First-principles data

- β-sodium ferrite: PBE+U lattice constant a 5.767 Å, lattice constant b 7.147 Å, lattice constant c 5.469 Å; vs experiment: a = 5.672, b = 7.136, c = 5.377 Å (diffraction, on the paper's own axes)
- BaLa2In2Se7 (Pbam): optB88-vdW formation energy -1.52 eV/atom
- D024 ZrPd3 (P63/mmc): MACE-MPA-0 (a learned potential that was trained on PBE), at its own relaxed structure and not DFT's formation energy -0.82 eV/atom; vs experiment: formation enthalpy = -337.6 kJ/mol (powder, direct synthesis calorimetry)
- rutile magnesium difluoride (P42/mnm): BLYP calculated least direct gap 6.87 eV; vs experiment: band gap = 12.2 eV
- Cs2HgSn3S8 (P212121), on the r2SCAN+rVV10 structure: CAM-B3LYP calculated least direct gap 5.23 eV; vs experiment: band gap = 2.72 eV (orthorhombic)
- skutterudite iridium triantimonide: PBEsol volume 24.9 Å³/atom; vs experiment: volume = 24.73 Å³/atom (diffraction)
- W18O49 (P2/m): PBE net magnetic moment 0.00 μB/atom
- orthorhombic ZnSiN2 (Pna21), on the r2SCAN structure: DD-RSH-CAM with spin-orbit coupling calculated least direct gap 5.93 eV